Computed values

With DFT (r2SCAN), we obtain for tetragonal BaAg₂Si₂ (I4/mmm) an average volume per atom of 21.8 Å^3/atom. Calculations on rhombohedral SrBi₂SnO₆ (R3) (at 4 GPa) with r2SCAN+SOC yield an average volume per atom of 14.9 Å^3/atom. Calculations on cubic NiIn₂ (Fm-3m) with SCAN yield an average volume per atom of 19.2 Å^3/atom. Calculations on CdSnPAs (I212121) (-2% biaxial strain in the (100) plane) with HISS yield an average volume per atom of 25.9 Å^3/atom. Calculations on Ti2SiSn (I-4m2) with DFT (r2SCAN) yield an average volume per atom of 16.9 Å^3/atom. With mBEEF, we obtain for trigonal Mg₃Zn₂ (P-3m1) an average volume per atom of 19.9 Å^3/atom. With DFT-LDA, we obtain for cubic Ca₄Ni (Pm-3m) an average volume per atom of 31.4 Å^3/atom. With vdW-DF-cx, we obtain for rhombohedral TlCu₂InCl₆ (R-3) (at 2 GPa) (remark: doubtful: it relaxed to a cell whose proportions differ from the given one's by over 8%) an average volume per atom of 24.4 Å^3/atom. With hybrid DFT (HSE06), we obtain for orthorhombic Li₃RhO₄ (Cmmm) an average volume per atom of 8.7 Å^3/atom. With DFT (r2SCAN), we obtain for monoclinic Ca₂HfZrSbP₃ (Pm) (+0.5% biaxial strain in the (001) plane) an average volume per atom of 22.9 Å^3/atom. Calculations on tetragonal Mn₄Ru₂AlGa₅ (I4mm) with DFT (PBEsol) (remark: not the ground state; doubtful: it relaxed to a cell whose proportions differ from the given one's by over 8%) yield an average volume per atom of 12.8 Å^3/atom. With DFT-LDA, we obtain for 1T-GeI₂ (+0.75% biaxial strain in the (0001) plane) an average volume per atom of 33.3 Å^3/atom. Measurements on unstrained GeI2 (P-6m2) find a volume of 32.94 Å³/atom (diffraction).